BiSbTe₃ [C2/m, #12] / PET-OMat-S+D3(BJ) (machine-learned potential) / cell volume per atom 32.8 A^3/atom
NaYF₄(112̄0) surface [R3̄m, #166], 3.9 Å film / DFT-PBE / conduction band minimum below the vacuum level 1.76 eV
ZrS₃ [P2₁/m, #11], substitutional vanadium impurity at the Zr site, under +2% of biaxial strain in the (001) plane, 12.5% V / rVV10 / calculated largest E_g near the Fermi energy 0.831 eV / calculated E_gap (HOMO-LUMO) 0.831 eV [measured: undoped ZrS3 (monoclinic, P21/m): optical gap = 2.17 eV (single crystal, optical transmission)]
LiAg₂Ge(110) surface [Fm3̄m, #225], 11.4 Å film / DFT (LDA) / near-Fermi-level density of states (DOS, window half-width ≈ 0.2 eV) 0.215 states/eV per atom
Fe₂Co, slab cut parallel to the (010) plane, about 8 Å thick ({110} on the underlying cubic axes), with Al for the outermost Fe / DFT-PBEsol / work function φ 4.59 eV
zinc-blende GaAs [F-43m] / PET-OMat-S (machine-learned potential) / cell volume per atom 23.8 A^3/atom [measured: volume = 22.59 Å³/atom (diffraction)]
HfPdAl [F4̄3m, #216], Ag_Pd, 12.5% Ag / DFT-PBEsol (remark: doubtful) / near-Fermi-level density of states (DOS, window half-width ≈ 0.4 eV) 1.035 states/eV per atom
Zr₂NbC₂N(101̄0) surface [P3̄m1, #164], 8.4 Å film / DFT-PBEsol / surface energy per unit area 3.54 J m-2
1T-HfS2 [P-3m1], sheet, 3 layers / DFT-HSE06 / calculated energy band gap 1.93 eV [measured: bulk HfS2 (P-3m1): band gap = 1.96 eV (indirect)]
CoCu₅ [P2/m, #10] / MEAM (force field) (remark: without LO-TO splitting) / highest-frequency Γ mode without LO–TO splitting 231 1/cm
Ta [Im-3m], (110) surface, 14.1 Å film / DFT-PBEsol (remark: doubtful: it includes the strain energy of another functional's geometry) / surface energy per unit area 2.59 J m-2 [measured: Ta (bcc, Im-3m): mean surface energy = 2.9 J/m² (best value, extrapolated to 0 K)]
Ru₂P [Pnma, #62] / DFT-PBEsol / formation energy from the elements -0.45 eV atom⁻¹
TaSnS₂Se₂ [Pm, #6] / PET-MAD-S 1.6 (machine-learned potential) (remark: doubtful: it includes the strain energy of another functional's geometry) / formation energy from the elements -0.73 eV atom⁻¹
SrLaGe₄(112̄0) surface [P6/mmm, #191], 6.6 Å film / revPBE (remark: doubtful: it includes the strain energy of another functional's geometry) / surface energy per unit area 0.33 J m-2
EuO, slab cut parallel to the (110) plane, about 9 Å thick, with Gd for the outermost Eu / DFT-HSE06 (remark: doubtful: this k-mesh is coarse for a metal) / work function φ 3.20 eV
Ga₂AlP₂Sb [P3m1, #156] / PET-OMat-S (machine-learned potential) (remark: without LO-TO splitting) / highest-frequency Γ mode without LO–TO splitting 410 1/cm
alpha-PbO2-type GeO₂(001) surface, 9.6 Å film / HSE06@PBE / ionization potential 8.93 eV
SnPtSSe3 [P3m1], As substituting for Se (site 1 of 3), 1 in 12 / r2SCAN+D3(BJ)-ATM (remark: doubtful: it includes the strain energy of another functional's geometry) / ΔE_sub 0.74 eV
C49 TiSi₂(100) surface, 8.9 Å film / DFT-PBE / mean nearest-neighbor separation 2.485 Å / slab thickness between the outermost nuclei 7.411 Å / shortest nearest-neighbor distance 2.382 Å
Cd3Zn5S8 [Pm] / DFT (LDA) / ρ_calc 4.648 g/cm3 / mean nearest-neighbor separation 2.331 Å / unit-cell edge length a 6.750 Å / lattice parameter b 3.848 Å / unit-cell parameter c 12.66 Å / β angle of the conventional unit cell 90.12 °
fluorite ThO₂, H_O, 1 in 16 / DFT-r2SCAN / ΔE_sub 6.47 eV
NbW2MoS8 [Pmm2], Br substituting for S (next to 2 Mo and 1 W), 1 in 32 / PBE+D3(BJ) / near-Fermi-level density of states (DOS, window half-width ≈ 0.4 eV) 0.190 states/eV per atom
ZrTi₂N₃ [P3̄m1, #164] / rev-vdW-DF2 / near-Fermi-level density of states (DOS, window half-width ≈ 0.2 eV) 0.367 states/eV per atom
BiSbSe₃ [R3m, #160], freestanding sheet, 3 layers / DFT (LDA) (remark: doubtful) / ionization potential 5.54 eV
Ca₃ZnO₄ [P4̄3m, #215] / DFT (LDA) / formation energy from the elements -2.76 eV atom⁻¹
MgLiP [P-62m], (10-10) surface, 5.7 Å film / DFT-PBE / surface energy per unit area 0.92 J m-2
L10 NiCu(110) surface [P4/mmm, #123], 10.3 Å film / DFT-r2SCAN (remark: doubtful) / near-Fermi-level density of states (DOS, window half-width ≈ 0.2 eV) 1.234 states/eV per atom
delta′-NbN [P63/mmc], (10-10) surface, 5.2 Å film / DFT-PBE / mean nearest-neighbor separation 2.130 Å / slab thickness between the outermost nuclei 3.795 Å / shortest nearest-neighbor distance 2.114 Å
IrCo₂(112̄0) surface [P3̄m1, #164], 6.6 Å film / DFT-r2SCAN / near-Fermi-level density of states (DOS, window half-width ≈ 0.2 eV) 0.970 states/eV per atom / near-E_F spin polarization -48.48 % / maximum local spin moment 2.107 Bohr magnetons
Ge₃SSeTe(010) surface [Cm, #8], 4.0 Å film / DFT-PBEsol / calculated energy band gap 0.90 eV
ScIn₂AlO₆ [R3, #146], neutral Al_Sc, 40-atom cell / DFT-PBEsol / average outward breathing displacement of the defect's nearest neighbours -0.118 Å / largest displacement of a host atom 0.145 Å
ZrTaC₂ [P4/mmm, #123], Ti_Ta, under -1.6% of biaxial strain in the (001) plane, 1 in 8 / PET-OMAD-S (machine-learned potential) / ΔE_sub -0.32 eV